First-principles data

1. reidite (ZrSiO4) in I41/a, (001) surface, 10.5 Å film: PBE (remark: doubtful: it includes the strain energy of another functional's geometry) E_surf 0.85 J m⁻²
2. H2ZnSiO4 in Pm: PBEsol a 4.330 angstrom, lattice constant b 2.819 angstrom, lattice parameter c 4.846 angstrom
3. HfTa2C3 in Immm, (001) slab, 9.6 Å thick: PBE N(E) within ~0.2 eV of E_F 0.360 states/eV per atom
4. InGa3Al2N6 in Cm, neutral Ga vacancy (site 1 of 3), 36-atom cell: LDA (remark: doubtful: the moment doesn't fit the electron count, so bands are partly filled on this k-mesh) net spin magnetic moment per cell 1.44 Bohr magnetons, max. atomic spin moment m_s 0.361 Bohr magnetons
5. ordered Hf0.5Zr0.5Se0.75S0.25Te, atomically thin sheet: PBEsol calculated band gap E_g 0.00 eV
6. InGaAl2N4 in P-42m, Sn substituting for In, 1 in 4: HSE03 calculated widest DOS gap near the Fermi level E_F 2.691 eV, calculated energy gap between occupied and unoccupied states 0.000 eV
7. Si2GeSn in P3m1, (11-20) surface, 6.2 Å film, hydrogen-capped: PW91 electron affinity (EA) 3.25 eV
8. monoclinic ZrO2, (001) slab, 10.4 Å thick: HSE06@PBE electron affinity (EA) 2.79 eV; vs observed: ZrO2 (phase not stated): electron affinity = 2.5 eV
9. rock-salt InN in Fm-3m: MS2 volume per atom 12.6 Å^3/atom; vs observed: InN (P63mc): volume = 15.39 Å³/atom (diffraction)
10. Ge2Si in C2/c, (001) slab, 16.2 Å slab, dangling bonds saturated with H: HSE06@PBE calculated band gap E_g 1.37 eV
11. In in Im-3m, (001) slab, 5.6 Å thick: LDA+SOC workfunction 4.42 eV; vs observed: In (I4/mmm): work function = 4.12 eV
12. Fe3C2 in I4/mmm, (110) slab, 6.0 Å thick: PBE average distance from each atom to its closest neighbor 1.878 angstrom, geometric slab thickness excluding atomic radii 4.174 angstrom, shortest nearest-neighbor distance 1.837 angstrom
13. HfSnO4 in P21/m, (001) surface, 13.6 Å film: PBE valence band maximum below the vacuum level 6.55 eV
14. VPtNi in Imm2, (100) slab, 6.6 Å thick: PBEsol workfunction 4.68 eV
15. rock-salt LiH: PBEsol a 4.001 angstrom, density ρ 0.824 g/cm3; vs observed: a = 4.083 Å (rock-salt, 298 K, natural lithium, x-ray diffraction), density = 0.77 g/cm³ (rock salt, X-ray density)
16. Sc3Al2N5 in Immm: PBEsol a 3.042 angstrom, lattice constant b 4.377 angstrom, lattice parameter c 15.20 angstrom, density ρ 4.246 g/cm3, average distance from each atom to its closest neighbor 2.119 angstrom, shortest nearest-neighbor distance 2.081 angstrom
17. TiS3 in P21/m, atomically thin sheet, 1 layer thick: MACE-MPA-0+D3(BJ) (machine-learned potential) (remark: doubtful) cleaving energy 0.59 J m⁻²
18. half-Heusler TaFeSb in F-43m, (110) surface, 18.9 Å film: SCAN (remark: doubtful: it includes the strain energy of another functional's geometry) E_surf 2.36 J m⁻²
19. Sb2Se3 in Pnma, atomically thin sheet, 1 layer thick: PBE+D3(BJ) cleaving energy 0.55 J m⁻²
20. Te in P3121: PBE calculated minimum direct band gap 0.303 eV; vs observed: band gap = 0.33 eV (298 K)
21. LiAlSiGeO6 in C2: SevenNet-0 (machine-learned potential) formation energy per atom -2.47 eV per atom
22. CaRuO3 in Pnma, (100) slab, 11.1 Å thick: r2SCAN average distance from each atom to its closest neighbor 2.016 angstrom, geometric slab thickness excluding atomic radii 10.25 angstrom, shortest nearest-neighbor distance 1.829 angstrom
23. ordered Mg0.75Zn0.25O in C2/m, (010) slab, 6.0 Å thick: rigid-ion Morse (force field) E_surf 1.98 J m⁻²
24. ε-MoO3, atomically thin sheet, 1 layer thick: r2SCAN conduction-band effective mass 0.66 m_0
25. Sc2SeTe2 in R-3m, atomically thin sheet, 2-layer slab: PBE+D3(BJ) average distance from each atom to its closest neighbor 2.818 angstrom, thickness t measured between outermost atomic centres 16.40 angstrom, average interlayer spacing 9.712 angstrom
26. GeSiN2O in Cc, (010) slab, 8.5 Å thick: SevenNet-l3i5 (machine-learned potential) E_surf 1.84 J m⁻²
27. VCoNiSi6 in I4mm, (100) slab, 7.2 Å thick: PBE workfunction 4.61 eV
28. K4NaCl5 in C2/m: PBEsol a 14.33 angstrom, lattice constant b 4.307 angstrom, lattice parameter c 10.59 angstrom
29. CaH2O2 in P-3m1: r²SCAN+D3(BJ) conduction-band effective mass 0.49 m_0
30. stishovite (SiO2): PBE+D3(BJ) volume per atom 7.9 Å^3/atom; vs observed: volume = 7.79 Å³/atom (diffraction)
31. FeSi-type CrSi: PBEsol N(E) within ~0.2 eV of E_F 1.040 states/eV per atom
32. PtCu3 in Pmmm, (110) slab, 8.7 Å thick: PBEsol workfunction 5.04 eV